Calculations on orthorhombic barium orthosilicate (Pnma, #62) (under 6 GPa) with PBEsol yield a cell volume per atom of 14.6 Å³ per atom. In the lab, Ba2SiO4 (Pnma) at ambient pressure shows a volume of 15.84 Å³/atom (diffraction).
With PBE, we obtain for tetragonal MgSSnTe (P4/mmm, #123) (under 4 GPa) a cell volume per atom of 24.5 Å³ per atom.